## Sr2Ga2TaNbO10 (space group P-1)
SevenNet-0 (machine-learned potential) results
bulk modulus: 103 GPa

## AsP (space group P21/m), Sb substituting for As, 1 in 16
r2SCAN+D3(BJ) results
theoretical gap between filled and empty levels: 0.000 eV

## hexagonal Y$_{3}$IrAu$_{2}$In$_{3}$ (space group P$\bar{6}$2m, no. 189), (10$\bar{1}$0) surface plane, 6.6 Å slab
vdW-DF-C09 results
remark: doubtful: it includes the strain energy of another functional's geometry
surface energy: 1.64 J/m2

## rhombohedral K$_{2}$BaMo$_{2}$O$_{8}$ (space group R$\bar{3}$m, no. 166)
DFT (r2SCAN) results
lattice constant a: 6.002 Å
lattice constant c: 21.40 Å

## In4GaAs5 (space group I-4), (100) surface, 14.2 Å film
HISS results
electron affinity: 3.66 eV

## PdGa5 (space group I4/mcm)
DFT (PBEsol) results
remark: doubtful
density of states within about 0.4 eV of the Fermi level: 0.248 states/eV per atom

## chalcostibite CuSbS2 (space group Pnma), Mn substituting for Sb, 1 in 8
DFT (PBEsol) results
theoretical widest gap near the Fermi level: 0.217 eV
theoretical gap between filled and empty levels: 0.000 eV
experimental value: CuSbS2 (Pnma): optical gap 1.4 eV (taken as an indirect edge, at an unstated temperature, by diffuse reflectance, on a powder)

## ZrSe2 (space group R-3m), sheet, 4 layers
rVV10 results
electron affinity: 5.42 eV
experimental value: ZrSe2 (P-3m1): electron affinity 5.02 eV ((001) face, photoemission threshold minus known band gap)

## Ba2NbIrO6 (space group Fm-3m), Bi substituting for Ba, 1 in 8
DFT-LDA results
remark: doubtful
net spin moment of the cell: 0.237 μB
largest spin moment on one atom: 0.040 μB

## hexagonal TiZnGa (space group P$\bar{6}$m2, no. 187), (11$\bar{2}$0) surface plane, 8.4 Å slab
DFT (PBEsol) results
work function: 4.62 eV

## tetragonal SrMgGaGe$_{2}$ (space group I$\bar{4}$m2, no. 119), (100) surface plane, 6.5 Å slab
DFT (PBEsol) results
mean distance to the nearest neighbour: 2.728 Å
distance between the film's outermost nuclei: 4.674 Å
shortest distance between two atoms: 2.497 Å

## tetragonal ScRh$_{2}$Ni (space group P4/mmm, no. 123), Fe$_\text{Rh}$, 1 of 16 replaced
DFT (PBEsol) results
substitution energy: 0.81 eV

## wolframite-type ScNbO4 (space group P2/c), Pb substituting for Sc, 1 in 4
hybrid DFT (HSE06) results
remark: doubtful: it includes the strain energy of another functional's geometry
substitution energy: 8.53 eV

## orthorhombic Y$_{4}$AlS$_{3}$ (space group Cmmm, no. 65), Y$_\text{i}^{0}$, 32-atom simulation cell
DFT (PBEsol) results
density of states within about 0.4 eV of the Fermi level: 0.438 states/eV per atom

## TaPtGe (space group Pnma)
hybrid DFT (HSE06) results
volume: 15.9 Å³/atom

## SrZnO2 (space group R-3m), (11-20) surface, 5.7 Å film
EV93 results
theoretical band gap: 2.00 eV
experimental value: SrZnO2 (Pnma): band gap 3.95 eV (nanostructure, optical absorption edge)

## Ca2AgIn5 (space group I4/mmm), neutral In interstitial, 32-atom cell
MS-PBEl results
density of states within about 0.4 eV of the Fermi level: 0.412 states/eV per atom

## rhombohedral MgHg$_{3}$SeTe$_{3}$ (space group R3m, no. 160), (11$\bar{2}$0) surface plane, 11.3 Å slab
hybrid DFT (HSE06) results
ionization potential: 5.61 eV

## HfGe2SiO8 (space group C2/m)
MGGAC results
theoretical widest gap near the Fermi level: 3.646 eV
theoretical gap between filled and empty levels: 3.646 eV

## hexagonal Mg$_{6}$MnGa$_{2}$ (space group P$\bar{6}$2m, no. 189), (10$\bar{1}$0) surface plane, 6.9 Å slab
DFT (r2SCAN) results
remark: not the ground state
magnetic moment: 0.49 μB/atom

## cubic HfVF$_{6}$ (space group Fm$\bar{3}$m, no. 225), Cl$_\text{F}$, 4.17% Cl substitution
PBEsol+DMFT results
largest lasting moment of a d shell in the paramagnet: 2.963 μB
largest instantaneous moment of a d shell: 2.994 μB

## yavapaiite-type BaZrP$_{2}$O$_{8}$, V$_\text{O}^{0}$ (site 1 of 3), 36-site supercell, all Δμ = 0 relative to the elemental phases
SevenNet-l3i5 (machine-learned potential) results
formation energy: 4.77 eV

## tetragonal CaBi$_{2}$F$_{8}$ (space group I4/mmm, no. 139)
SevenNet-0 (machine-learned potential) results
volume: 16.2 Å³/atom

## tetragonal Pt$_{2}$AuCu$_{9}$ (space group P4/mmm, no. 123), V$_\text{Cu}^{0}$ (site 1 of 4), 48-site supercell, all Δμ = 0 relative to the elemental phases
DFT (PBEsol) results
formation energy: 0.95 eV